crystal; symmetry; functional; remark; ΔHf [eV atom⁻¹]; observed
YPdP; P63/mmc; vdW-DF3-opt2; -; -1.29; -
IrTiCu6; P4/mmm; r²SCAN+SOC; -; 0.08; -
ScAg2Al3; P6/mmm; AM05; doubtful: it includes the strain energy of another functional's geometry; -0.23; -
HfPd; P4/nmm; LDA; doubtful: it includes the strain energy of another functional's geometry; -0.63; HfPd (Cmcm): formation enthalpy -134.8 kJ/mol, or -0.6986 eV/atom (high-temperature mixing calorimetry at 1400 K)
La4C4SO3; Cm; r²SCAN+D3(BJ); doubtful: it includes the strain energy of another functional's geometry; -1.88; -
Ga3NP2; P63mc; GGA-PBEsol; -; -0.24; -
Ga2Se2Te; R-3m; rVV10; -; -0.30; -
L12 Pt3In; Pm-3m; GGA-PBEsol; -; -0.37; -